First-principles data

Task: estimate the DFT-r2SCAN result for the (10-10) surface of TaNb2Ga2C2 (P63/mmc).
Answer: work function Φ 3.93 eV

Q: What does HSE06, as a correction to r2SCAN+rVV10 give for the (001) surface of β-GeSe2 (P21/c)?
A: The IP_HSE06 is 6.34 eV and the depth of the HSE06 conduction band minimum below the vacuum level is 3.90 eV.

Q: What does r2SCAN+rVV10 give for SnSe2 (Pnma)?
A: The mean atomic volume is 26.2 Å3/atom.
When SnSe2 (P-3m1) is measured, the volume is 25.64 Å³/atom (diffraction).

Task: estimate the DFT-r2SCAN result for ordered CoGe0.5Si0.5 (P21).
Answer: mass density 8.07 g/cm3, ΔE vs. competing phases 71 meV per atom, cohesive energy per atom 4.70 eV atom⁻¹ and total density of states (TDOS) at EF 0.19 per eV per atom

Task: estimate the DFT-r2SCAN result for Co2TaN3 (Cmc21).
Answer: maximum magnetic moment on an individual atom 2.13 Bohr magnetons, saturation magnetization 0.00 T and FM stabilisation energy against the most favourable competing order -149.4 meV per magnetic atom

Task: estimate the r2SCAN+U result for Sr6CuFe2WO14 (C2) (remark: the crystal is unstable).
Answer: decomposition energy per O2 released -0.93 eV per molecule

Task: estimate the rev-vdW-DF2 result for PtSeI (Pmmn).
Answer: net spin moment 0.00 μB per atom

Task: estimate the DFT-r2SCAN result for CaY4Cu4Zn (P4/m).
Answer: modulus of rigidity 31 GPa and modulus of elasticity in tension 81 GPa

Task: estimate the r2SCAN+rVV10 result for Ba4Sb3 (I-43d).
Answer: bulk elastic modulus 31 GPa

Task: estimate the DFT-r2SCAN result for Ti2RuAu2 (I4/mmm).
Answer: mean atomic volume 15.9 Å3/atom

Q: What does DFT-r2SCAN give for LaNb2N4 (Cmcm)?
A: The mean atomic volume is 12.5 Å3/atom.

Task: estimate the r2SCAN+rVV10 result for TlIn5GaO9F3 (P1).
Answer: bulk elastic modulus 159 GPa

Task: estimate the G0W0 from r2SCAN (with r2SCAN's spin-orbit coupling added) result for β-Li3TaO4 (C2/c).
Answer: computed min. direct gap (G0W0, incl. SOC) 7.24 eV and computed direct QP gap minus fundamental QP gap (G_0W_0, SOC included) 0.09 eV

Task: estimate the DFT-r2SCAN result for the (100) surface of La3YSi4O13 (P-1).
Answer: E_surf 0.78 J/m^2

Q: What does DFT-r2SCAN give for MnFe4Sb12 (Im-3)?
A: The mass density is 7.46 g/cm3, the ΔE vs. competing phases is 132 meV per atom, the cohesive energy per atom is 2.97 eV atom⁻¹ and the total density of states (TDOS) at EF is 0.24 per eV per atom.

Task: estimate the DFT-r2SCAN result for the (410) surface of YPd (Pnma).
Answer: work function Φ 3.36 eV

Q: What does DFT-r2SCAN give for MnAlGe (P4mm)?
A: The mean atomic volume is 15.2 Å3/atom.
Measurements on MnAlGe (P4/nmm) find a volume of 15.15 Å³/atom (diffraction).

Task: estimate the B3LYP result for ordered Cu2Sn0.125Si0.875O3 (P1).
Answer: computed energy gap including spin-orbit interaction 2.48 eV, mass density 4.31 g/cm3 and ΔE vs. competing phases 140 meV per atom

Task: estimate the DFT-r2SCAN result for SrN2 (I4/mmm).
Answer: surface energy γ of the lowest-energy face in its most stable termination 0.45 J/m^2

Q: What does DFT-r2SCAN give for V3S4 (C2/m)?
A: The mass density is 4.01 g/cm3, the cohesive energy per atom is 4.99 eV atom⁻¹ and the total density of states (TDOS) at EF is 0.071 per eV per atom.

Task: estimate the DFT-r2SCAN result for FeNiRh2Zn2 (P-3m1).
Answer: computed band gap Eg 0.00 eV

Task: estimate the the study of adsorption in HSE06 (starting from r2SCAN's structures) result for the (10-10) surface of GaN.
Answer: adsorption energy E_ads of H at the HSE06 level -0.65 eV

Q: What does r2SCAN+rVV10 give for CsTa9Mo6N18 (P-62m)?
A: The E_f is -0.98 eV atom⁻¹.

Task: estimate the DFT-r2SCAN result for pyrochlore La2Hf2O7 (Fd-3m).
Answer: mean atomic volume 14.2 Å3/atom